Calculated properties

| formula | space group | case | theory | remark | result | measured |
|---|---|---|---|---|---|---|
| InSn$_2$N | P6$_3$/mmc | - | DFT-r2SCAN | doubtful | near-Fermi-level density of states (DOS, window half-width ≈ 0.2 eV) 0.346 states/eV per atom | - |
| tin selenide | - | ultrathin sheet, +4.8% biaxial strain in its plane | HSE06@PBE | - | calculated bandgap 1.70 eV | - |
| AuMnSb | I$\bar{4}$m2 | - | LDA (VWN) | - | calculated bandgap 0.00 eV | - |
| alpha-magnesium antimonide | - | - | BLYP+D3(BJ) | - | volume per atom 25.0 Å³ per atom | volume = 26.18 Å³/atom (diffraction) |
| GeHfO4 | Cmmm | - | MACE-MPA-0+D3(BJ) (machine-learned potential) | - | K$_0$ 202 GPa | GeHfO4 (I41/a): bulk modulus = 242 GPa (high-pressure angle-dispersive powder X-ray diffraction) |
| titanium dioxide | Fd$\bar{3}$m | -2.4% uniaxial strain along [001], other dimensions held | Buckingham (force field) | - | ΔE vs. the undeformed cell 4.077 meV per atom; uniaxial stress σ (positive in tension) -2.152 GPa | - |
| manganese selenate | Cmcm | spins ferromagnetic | DFT-PBE | - | maximum spin magnetic moment on a single atom 4.064 Bohr magnetons | MnSeO4 (α, NiSO4 type, Cmcm): ordered moment = 4.76 μB (for Mn, 5 K, neutron diffraction) |
| rhombohedral barium titanate | R3m | -1% uniaxial strain along [0001] | PET-MAD-S 1.6 (machine-learned potential) | - | ΔE vs. the undeformed cell 0.934 meV per atom; uniaxial stress σ (positive in tension) -2.342 GPa | - |
| YSc$_2$GaN$_4$ | Cm | - | PET-OMat-S+D3(BJ) (machine-learned potential) | - | lowest zone-center optical phonon frequency (negative if imaginary) 110.9 1/cm | - |
| ordered Ge$_{0.125}$Si$_{0.875}$ | Pmm2 | - | DFT-PBEsol | - | lowest zone-center optical phonon frequency (negative if imaginary) 102.9 1/cm | - |
| ordered CdGe$_{0.5}$Si$_{0.5}$O$_3$ | R3 | - | DFT-r2SCAN | without LO-TO splitting | ω$_{max}$(Γ) 746 1/cm | - |
| CsCl-type MgPd | Pm-3m | +2% uniaxial strain along [001] | DFT-r2SCAN | - | crystallographic density D$_x$ 6.960 g/cc; nearest-neighbor distance averaged over all atoms 2.727 Å; shortest Pd–neighbor distance in the first coordination shell 2.727 Å; d$_{max}$ from Pd to its first coordination shell 2.727 Å; mean transverse strain ε$_{trans}$ -1.313 % | - |